formula; symmetry; system; functional; remark; result; experiment
YSi₂; P6/mmm, #191; -; DFT (LDA); -; density of states N(E) averaged over approximately E_F ± 0.4 eV 0.528 states/eV per atom; -
W₃MoRu₁₂; Pmm2, #25; -; DFT-PBEsol; -; density of states N(E) averaged over approximately E_F ± 0.4 eV 0.984 states/eV per atom; -
Pd₃Sn; I4/mmm, #139; -; DFT-PBEsol; -; density of states N(E) averaged over approximately E_F ± 0.4 eV 0.394 states/eV per atom; -
MoPd₅Cu₂; Fmmm, #69; -; DFT (r2SCAN); -; density of states N(E) averaged over approximately E_F ± 0.4 eV 0.720 states/eV per atom; -
SrZnGa; P6₃/mmc, #194; cadmium substitutional on zinc, 1/8 substitution; hybrid DFT (HSE06); -; density of states N(E) averaged over approximately E_F ± 0.4 eV 0.481 states/eV per atom; -
NbRh₂Al; P4/mmm, #123; -; DFT (LDA); -; density of states N(E) averaged over approximately E_F ± 0.4 eV 0.542 states/eV per atom; -
BaSr₁₅; P4/mmm, #123; neutral strontium vacancy (site 3 of 7), cell size N_atoms = 32; SG4; -; density of states N(E) averaged over approximately E_F ± 0.4 eV 1.417 states/eV per atom; -
SrZn₃Ga₉; P1̄, #2; neutral gallium vacancy (next to 10 Ga, 1 Sr and 3 Zn), cell size N_atoms = 26; hybrid DFT (HSE06); -; density of states N(E) averaged over approximately E_F ± 0.4 eV 0.310 states/eV per atom; -
CrRh₂Sn; P4/mmm, #123; cobalt substitutional on chromium, 1/8 substitution; DFT (r2SCAN); -; "density of states N(E) averaged over approximately E_F ± 0.4 eV 0.610 states/eV per atom; near-E_F spin polarization 41.15 %; M_tot per cell 27.94 μB; maximum site-projected spin moment 3.512 μB"; -
Zr₃AlC₂ MAX phase; -; mercury substitutional on aluminum, 1/6 substitution; r²SCAN+D3(BJ)+SOC; -; density of states N(E) averaged over approximately E_F ± 0.4 eV 0.305 states/eV per atom; -
Nb3S; C2; Se substituting for S, 1 in 8; DFT (r2SCAN); -; density of states N(E) averaged over approximately E_F ± 0.4 eV 0.591 states/eV per atom; -
Hf₃ZrCo₄; R3̄m, #166; -; TM; -; "density of states N(E) averaged over approximately E_F ± 0.4 eV 0.618 states/eV per atom; near-E_F spin polarization 54.34 %; maximum site-projected spin moment 1.214 μB"; -
Mg₆RhIn₂; P31m, #157; cadmium substitutional on indium, 1/12 substitution; optB88-vdW; doubtful; density of states N(E) averaged over approximately E_F ± 0.4 eV 0.363 states/eV per atom; -
Nb₅Ru₃; Cmmm, #65; -; MS-PBEl; -; density of states N(E) averaged over approximately E_F ± 0.4 eV 0.773 states/eV per atom; -
TiRuRhIn; F4̄3m, #216; neutral antisite titanium on the indium sublattice, cell size N_atoms = 32; hybrid DFT (HSE06); -; density of states N(E) averaged over approximately E_F ± 0.4 eV 0.294 states/eV per atom; -
NbSe2; P63/mmc; Bi substituting for Nb (site 2 of 2), 1 in 12; vdW-DF3-opt2; -; density of states N(E) averaged over approximately E_F ± 0.4 eV 0.577 states/eV per atom; -
MgTi₂Rh₃; P4/mmm, #123; neutral titanium vacancy, cell size N_atoms = 24; hybrid DFT (HSE06); -; density of states N(E) averaged over approximately E_F ± 0.4 eV 0.274 states/eV per atom; -
ZrTiTe₃; P1̄, #2; -; r²SCAN+SOC; -; density of states N(E) averaged over approximately E_F ± 0.4 eV 0.634 states/eV per atom; -
WRu₂Pt; P4/mmm, #123; neutral platinum vacancy, cell size N_atoms = 32; DFT-PBEsol; -; density of states N(E) averaged over approximately E_F ± 0.4 eV 0.662 states/eV per atom; -
Y₄AsPSe₂; P2/m, #10; tellurium substitutional on phosphorus, 1/4 substitution; r²SCAN+SOC; -; density of states N(E) averaged over approximately E_F ± 0.4 eV 0.329 states/eV per atom; -
Fe3Se4; R-3; -; DFT (r2SCAN); -; "density of states N(E) averaged over approximately E_F ± 0.4 eV 0.611 states/eV per atom; near-E_F spin polarization -13.25 %; maximum site-projected spin moment 2.686 μB"; Fe3Se4 (monoclinic Cr3S4 type, C2/m): ordered moment 2.89 μB (powder, for Fe, 4.2 K, neutron diffraction)
FeNi₂; P6̄2m, #189; neutral iron vacancy (site 2 of 2), cell size N_atoms = 27; DFT-PBEsol; -; "density of states N(E) averaged over approximately E_F ± 0.4 eV 1.014 states/eV per atom; near-E_F spin polarization -42.33 %; M_tot per cell 32.27 μB; maximum site-projected spin moment 2.900 μB"; -
Ru2CuO6; P42/mnm; -; DFT (r2SCAN); -; density of states N(E) averaged over approximately E_F ± 0.4 eV 0.571 states/eV per atom; -
MgZnCd₂O₄; Pmmm, #47; -; AM05; -; "density of states N(E) averaged over approximately E_F ± 0.4 eV 0.106 states/eV per atom; largest normal-mode wavenumber at the simulation cell's Brillouin-zone center 515.6 1/cm"; -